cubic lanthanum aluminate, biaxially strained by +1.2% in the (111) plane by MACE-MPA-0 (machine-learned potential) → V/N 11 Å³/atom; vs experiment: unstrained LaAlO3 (Pm-3m): volume = 11.08 Å³/atom (diffraction)
guanajuatite (bismuth selenide) by DFT-PBE → V/N 30 Å³/atom; vs experiment: volume = 28.11 Å³/atom (diffraction)
Mn<sub>6</sub>Ga<sub>2</sub>CN (P4/mmm), -1.5% axial strain in the [001] direction by PET-OMat-S (machine-learned potential) → V/N 11 Å³/atom
Cu2GeTe3 (Imm2), +2% biaxial strain in the (100) plane by DFT-PBEsol → V/N 27 Å³/atom
ScInGa<sub>2</sub>Al<sub>2</sub>N<sub>6</sub> (Cm), biaxially strained by +0.5% in the (100) plane by DFT-PBEsol → V/N 12 Å³/atom
CuIn (R-3m) by PET-MAD-S 1.6 (machine-learned potential) → V/N 18 Å³/atom
NbTiCr2N2 (P4mm) by DFT-PBE → V/N 11 Å³/atom
Mo<sub>6</sub>SnS<sub>8</sub> Chevrel phase, biaxially strained by -0.8% in the (10-10) plane by GFN1-xTB (tight binding) → V/N 19 Å³/atom; vs experiment: unstrained Mo6SnS8 (R-3): volume = 18.54 Å³/atom (diffraction)
Co<sub>3</sub>Cu<sub>3</sub>Sn<sub>2</sub> (Pmm2), +1.2% axial strain in the [100] direction by DFT-PBEsol → V/N 13 Å³/atom
Cd3ZnSe4 (Cm) by SevenNet-0 (machine-learned potential) → V/N 28 Å³/atom
orthorhombic Mo3ReS8 (Pmm2), -3% biaxial strain in the (010) plane by rev-vdW-DF2 → V/N 17 Å³/atom
CrPtS<sub>4</sub> (P2/m), -0.75% axial strain in the [001] direction by rev-vdW-DF2 → V/N 17 Å³/atom
LiAgSn<sub>2</sub> (P-3m1), at 0.5 GPa by CHGNet 0.3.0 (machine-learned potential) → V/N 24 Å³/atom
ordered Zr<sub>0.375</sub>Ti<sub>0.625</sub>Si (Pmm2), at 2 GPa by DFT-PBE → V/N 16 Å³/atom
Mo<sub>3</sub>Ir<sub>3</sub>Ge<sub>2</sub>Si (P-6) by DFT-PBEsol → V/N 15 Å³/atom
PtOS (P3m1) by DFT (LDA) → V/N 13 Å³/atom
MgZnO2 (R3m) by PET-MAD-S 1.6+D3(BJ) (machine-learned potential) → V/N 12 Å³/atom
Ti<sub>2</sub>CSi (Pmm2), biaxially strained by +0.8% in the (001) plane by DFT-PBEsol → V/N 13 Å³/atom
CdI2-type magnesium iodide (P-3m1) by PBE+D3(BJ)+SOC → V/N 34 Å³/atom; vs experiment: volume = 34.18 Å³/atom (150 K, diffraction)
TiTaNb<sub>2</sub>N<sub>4</sub> (P3m1) by PET-MAD-S 1.6 (machine-learned potential) → V/N 10 Å³/atom
In<sub>3</sub>P<sub>2</sub>Sb (F222) by DFT-PBEsol → V/N 29 Å³/atom
ZrSi<sub>3</sub>C<sub>4</sub> (Pmm2) by rev-vdW-DF2 → V/N 14 Å³/atom
SnC<sub>3</sub> (P-6m2) by revPBE+D3(BJ) → V/N 15 Å³/atom
In<sub>2</sub>AlSbAs<sub>2</sub> (I-4m2), biaxially strained by -2% in the (001) plane by DFT-PBE → V/N 29 Å³/atom